First-principles data

| formula | symmetry | case | functional | remark | result | expt. |
|---|---|---|---|---|---|---|
| cadmium magnesium telluride (CdMg5Te6) | C2 | - | MACE-MPA-0 (machine-learned potential) | - | bulk modulus B 43 GPa | - |
| aluminum tantalate | P-4m2 | at a pressure of 4 GPa | DFT (PBE) | doubtful | average electron effective mass 0.83 m_e | - |
| B2 RuSc | Pm-3m | (111)-plane biaxial strain: +2% | PET-OMAD-S (machine-learned potential) | - | strain energy 6.745 meV per atom; direction-averaged in-plane stress σ_ip (positive for tension) 3.430 GPa | - |
| ordered In0.5Al0.5Sb0.5As0.5 | Pmm2 | - | DFT-LDA | doubtful: the gap is so narrow that the bands may be crossed or inverted | theoretical minimum direct band gap 0.039 eV | - |
| face-centered cubic palladium | - | - | DFT (PBE) | - | C44 69.86 GPa; VRH Poisson's ratio 0.371; v_L (polycrystal) 4.495 km s⁻¹; transverse elastic wave velocity in the polycrystal 2.035 km s⁻¹; Debye temperature from elastic constants 274.0 K | C44 71.73 GPa (cubic, single crystal, 300 K), Poisson's ratio 0.39 (polycrystal, 295 K), longitudinal speed of sound 4540 m/s, or 4.54 km/s (fcc, 293 K), transverse speed of sound 1900 m/s (fcc), Debye temperature 275 K |
| indium gallium nitride (In5GaN6) | P31m | uniaxial strain ε = +1% along [1-100] | DFT-LDA | - | average lateral strain -0.314 % | - |
| ordered Mg0.25Cd0.25Zn0.5S | Amm2 | (010)-plane biaxial strain: +2.4% | DFT (PBEsol) | - | harmonic average of the effective mass of holes over crystal directions 0.408 m_e; strain energy 8.621 meV per atom; direction-averaged in-plane stress σ_ip (positive for tension) 2.799 GPa | - |
| GeSi2O6 | C2 | +4.5% shear, axes [100] and [010] | WC | - | theoretical minimum direct band gap 4.654 eV | - |
| Ni | Fm-3m | - | WC | - | magnetic moment per atom 0.6 μ_B/atom | saturation moment per atom 0.6 μB (fcc) |
| ordered Cd0.5Zn0.5S | P3m1 | in the unit cell of CdZnSe2 | DFT-LDA | - | min. optical phonon freq. at Γ (imag. as negative) 61.28 cm⁻¹ | - |
| InB3N4 | P-43m | - | PET-OMat-S (machine-learned potential) | - | bulk modulus B 254 GPa | - |
| hafnium tantalum carbide (Hf2TaC3) | C2/m | - | r2SCAN+rVV10 | - | mean density of states in a window of roughly ±0.4 eV centred on E_F 0.211 states/eV per atom | - |
| Ru-Ni compound Ru2Ni | P4/nmm | - | optB86b-vdW | - | formation energy 0.1 eV/atom | - |
| GaAlBi2 | P3m1 | - | DFT-LDA | without LO-TO splitting | highest Γ-point phonon frequency 294 cm⁻¹ | - |
| ordered Ge0.5Sn0.5S1.5Se0.5 | P3m1 | in the unit cell of ZrSnS3Se | hybrid DFT (HSE06) | - | theoretical VBM–CBM gap 0.8 eV | - |
| ordered Sc0.4In0.2Al0.4N | Immm | uniaxial strain ε = +1.5% along [100] | PET-OMat-S (machine-learned potential) | - | strain energy 2.811 meV per atom; σ_uniaxial (tensile > 0) 5.442 GPa | - |
| Mn2HfTiO6 | R3 | - | DFT (PBE) | - | lattice constant a 5.295 Å; c 14.46 Å; calculated density 6.132 g/cm3; mean distance to the closest neighbouring atom 2.005 Å | - |
| monoclinic TaBiBa2O6 | - | - | SevenNet-l3i5 (machine-learned potential) | - | total-energy difference E − E_R-3 -0.15 meV per atom | - |
| NbSeTe | - | sheet, -1% biaxial strain in its plane | DFT (PBE) | - | work function 4.8 eV | - |
| manganese bismuth | P6_3/mmc | (11-20)-plane biaxial strain: -1.5% | DFT (PBE) | - | theoretical VBM–CBM gap 0.0 eV | unstrained MnBi (low-temperature phase, NiAs type, P63/mmc): band gap 0 eV (metallic, no gap) |
| aluminum hafnium zirconium carbide (Al4HfZrC5) | R3m | -3% biaxial strain parallel to (11-20), zero out-of-plane strain | DFT (PBE) | - | mean density of states in a window of roughly ±0.4 eV centred on E_F 0.155 states/eV per atom; strain energy 32.55 meV per atom; direction-averaged in-plane stress σ_ip (positive for tension) -15.40 GPa | - |
| B2 AlIr | Pm-3m | - | DFT-LDA | - | V/N 13 Å³ per atom | - |
| silver sulfide | Cmcm | - | PW91 | doubtful: it relaxed to a cell whose proportions differ from the given one's by over 8% | V/N 22 Å³ per atom | Ag2S (P21/c): volume 18.93 Å³/atom (diffraction) |
| orthorhombic platinum silicide | Pnma | - | rev-vdW-DF2 | - | mean density of states in a window of roughly ±0.2 eV centred on E_F 0.240 states/eV per atom | - |